PBE+D3(BJ) run on zinc-blende GaSb [F-43m] (remark: doubtful) finished: VRH shear modulus G = 17.99 GPa, modulus of elasticity (Hill average) = 47.61 GPa, C11 = 68.63 GPa, C12 = 33.16 GPa, C44 = 18.16 GPa, isotropic aggregate V_S = 1.806 km/s; vs experiment: shear modulus 34.2 GPa (isotropic average of measured elastic constants), Young's modulus 76 GPa (sphalerite), C11 88.5 GPa (single crystal, 298 K, adiabatic), C12 40.3 GPa (at 298 K, from ultrasonic wave velocities), C44 43.3 GPa (zincblende, single crystal), transverse speed of sound 2.52 km/s
DFT (PBEsol) run on rock-salt VC [Fm3̄m, #225], point defect Nᵢ⁰, supercell of 32 atoms finished: greatest distance moved by any host atom = 0.284 Å
DFT (r2SCAN) run on TiTaNbC3 [I4mm] finished: mean atomic volume = 10.9 Å³ per atom
HSE06@PBE run on ordered Ga₀.₈Al₀.₂P₀.₆Sb₀.₄ [Cm, #8] finished: calculated E_g = 1.09 eV
DFT (r2SCAN) run on CaCdBi₄O₁₂ [Pm, #6] (remark: doubtful: the cell and its end members may not have kept one structure) finished: enthalpy of mixing ΔH_mix from the Pmn21 end members CaBi₂O₆ and CdBi₂O₆ = -0.034 meV atom⁻¹
DFT (r2SCAN) run on CuAu-ordered Al₀.₅Ga₀.₅N finished: highest phonon frequency at q = 0 for the cell used in the calculation = 720.4 cm^-1, enthalpy of mixing ΔH_mix from the F4̄3m end members AlN and GaN = 0.571 meV atom⁻¹
DFT (PBE) run on Ni₂In₃ [P3̄m1, #164], point defect Bᵢ⁰, 30-atom supercell, In-rich conditions finished: defect formation energy = 2.47 eV
RPBE run on rhombohedral GeTe, (112̄0) surface plane, 6.2 Å thin film finished: VBM depth below vacuum = 4.47 eV
DFT (PBEsol) run on Zn₆TeS₂Se₃ [C2, #5], (100) surface plane, 11.9 Å thin film finished: mean nearest-neighbour distance = 2.353 Å, slab thickness between the outermost nuclei = 10.39 Å, shortest nearest-neighbor distance = 2.266 Å
PET-OMat-S (machine-learned potential) run on Ge₂InSbSe₅ [P3m1, #156], point defect V_Se⁰ (site 1 of 5), pure-element reservoirs, 36-atom supercell (remark: doubtful: it includes the strain energy of another functional's geometry) finished: defect formation energy = 1.15 eV
HSE06@PBE run on Al5P3As2 [Imm2], (100) surface, 5.9 Å film finished: EA = 4.92 eV
DFT (PBE) run on YSc₂InN₄ [I4̄m2, #119], (100) surface plane, 9.3 Å thin film finished: VBM depth below vacuum = 3.45 eV